Compound, Space group, Theory, Calculated E_gap [eV], measured
HgMoO4, "P-1, #2", r2SCAN+U, 2.37, -
orthorhombic Al2W3O12, -, HSE, 6.12, -
Sr8CrSn7O24, "P-1, #2", r2SCANh, 1.98, -
CaCdO2, "Fd-3m, #227", HSE, 3.47, "Cd0.5Ca0.5O (alloy, Fm-3m): optical gap = 2.83 eV"
orthorhombic Sc2Mo3O12, -, HSE, 5.15, -
Sr2InN, "Cmcm, #63", HSE, 0.00, -
Sc2CI, "P6_3/mmc, #194", r²SCAN, 0.00, -
Ge4SiSb3, "R3m, #160", optB86b-vdW, 0.00, -
Al2Si9C9O4, "P3m1, #156", HSE, 1.44, -
Cu2HgSiTeS3, "Cm, #8", HSE, 1.24, -
Ti2SnO6, "Fddd, #70", HSE, 4.28, -
Ba4TcO6, "P4/mmm, #123", HSE, 2.42, -
Al2OTe2, "P-3m1, #164", r2SCAN+rVV10, 3.00, -
Zr2OsAl3, "P6_3/mmc, #194", r²SCAN, 0.00, -
Ba2Ca3Si2N6, C2/c, DD-r2SCANH with spin-orbit coupling, 3.36, -
LiBeP, "P4/nmm, #129", HSE, 1.77, -
Cu2GaO4, "I4_1/amd, #141", r²SCAN, 0.00, -
Cs4TiO4, "P2_1/c, #14", r²SCAN, 3.66, -
LuTi2O5F, "Pnma, #62", HSE, 4.67, -
Y5Te4Se4, C2/m, r2SCAN+rVV10, 0.00, -
YAsO3, "Pnma, #62", HSE, 3.75, -
Sr3BeO4, "R-3c, #167", HSE, 4.84, -
CsAc3Sb2Te2, R-3m, HSE, 0.91, -
Mg4Se3Br2, "Fdd2, #43", HSE, 3.20, -